Simulation summary

According to vdW-DF3-opt1, a (10-10) slab of CuHf6Te2 (P-62m) (6.5 Å thick) has an electronic DOS in a window of about ±0.2 eV centered on the Fermi energy of 1.421 states/eV per atom.
According to BEEF-vdW, a (1 1 0) slab of ZnAgTi4 (P4/mmm) (6.2 Å thick) has an electronic DOS in a window of about ±0.2 eV centered on the Fermi energy of 1.638 states/eV per atom.
According to HSE06, a (10-10) slab of VCsI3 (P63/mmc) (13.8 Å thick) (remark: not the ground state) has a calculated energy band gap of 3.42 eV.
At the r2SCAN level, a (1 1 0) slab of ScRbCs2F6 (Fm-3m) (13.2 Å thick) shows a VBM depth below vacuum of 7.45 eV.
According to LDA, MnCrPt6 (P4/mmm) (remark: doubtful) has a MCA energy (positive for easy-axis anisotropy) of -0.010 meV/atom and a MAE density (easy axis if positive) of -0.116 MJ/m³.
According to r2SCAN, a (0 1 0) slab of ZrSc4N5 (Immm) (4.5 Å thick) has an electronic DOS in a window of about ±0.2 eV centered on the Fermi energy of 0.348 states/eV per atom.
According to LDA, a freestanding sheet of SnZrSe4 (P21/m) (2 layers thick) has a conduction-band effective mass of 0.56 m_0.
According to MACE-MPA-0 (machine-learned potential), Ni2VTiSiGe3 (C2/m) has a mean atomic volume of 13.4 Å³ per atom.
According to PBEsol, the (10-10) surface of La3In2Ge (P-3m1) (14.0 Å film) has a surface energy σ of 0.98 J m⁻².
At the PBEsol level, a zirconium substitutional on scandium (next to 10 Al and 3 Cu) in Al4CuPdSc2 (Amm2) (1 in every 8 substituted) shows a substitution energy E_sub of 0.13 eV.
According to MACE-MPA-0 (machine-learned potential), a (11-20) slab of Cu5Ni (P-3m1) (3.8 Å thick) has a surface energy σ of 1.67 J m⁻².
According to PET-MAD-S 1.6 (machine-learned potential), neutral antisite palladium on the tin sublattice (site 5 of 5) in Sn5Cu4Au2Pd (P3m1) (36-atom supercell, elemental reference states) has a defect formation energy of 0.38 eV.
According to r2SCAN, a (11-20) slab of ordered Ba0.5Ca0.5As (P-6m2) (7.1 Å thick) has a surface energy σ of 0.81 J m⁻².
At the EAM (force field) level, Ag5Pt7 (P2/m) (remark: without LO-TO splitting) shows a highest optical phonon frequency at Γ of 195 cm⁻¹.
According to r2SCAN+D3(BJ), Nb2CSTe (P3m1) has a cell length a of 3.333 angstrom and a lattice parameter c of 9.090 angstrom.
According to TASK, SiBiTe3 (P-31m) has a calculated energy band gap of 1.55 eV. As measured, SiBiTe3 (R-3) has a band gap of 0.25 eV (infrared absorption edge).
According to r2SCAN, an iron substitutional on rhodium (11-fold site) in Rh5NbSi (P4/mmm) (1 in every 20 substituted) has a substitution energy E_sub of 0.80 eV.
According to r2SCAN, a (1 0 0) slab of CoZrHfAs (P21/m) (9.9 Å thick) has a surface energy σ of 1.59 J m⁻².
According to WC, a (0 0 1) slab of Pt2La5 (C2/c) (7.2 Å thick) has an E_vac − EF of 2.14 eV.
At the SCAN level, SnPb2SeTe2 (P3m1) (remark: doubtful) shows a conduction-band effective mass of 0.13 m_0.
According to HSE06, the (10-10) surface of Sr2CdO3 (P-3m1) (6.1 Å film) (remark: doubtful: the cells may differ in a second way, such as a distortion that only some of them made, so their differences needn't come from the stated change) has a calculated minimum direct band gap of 2.856 eV.
According to r2SCAN, ordered PdSe0.5S1.5 (Pc) (remark: doubtful: it includes the strain energy of another functional's geometry) has an E_f of -0.35 eV per atom.
According to r2SCAN, a (0 0 1) slab of OsSrO3 (C2/m) (12.3 Å thick) has an average nearest-neighbour interatomic distance of 1.996 angstrom, a geometric slab thickness excluding atomic radii of 10.87 angstrom and a shortest nearest-neighbor distance of 1.733 angstrom.
At the PBEsol level, a neutral C interstitial in Hf10In3Sb3 (P-62m) (32-atom cell) shows an electronic DOS in a window of about ±0.4 eV centered on the Fermi energy of 0.599 states/eV per atom.